## orthorhombic TiNbSi2 (Immm), (010) surface, t_film = 6.8 Å
PBE results
surface energy γ: 1.30 J/m²

## γ-TeO2 (P212121), (001) surface, 8.8 Å film
HSE06@PBE results
computed minimum direct energy gap: 4.205 eV
experiment: bulk TeO2 (alpha-TeO2 (paratellurite), P41212): smallest direct gap = 3.79 eV (powder, diffuse reflectance spectroscopy)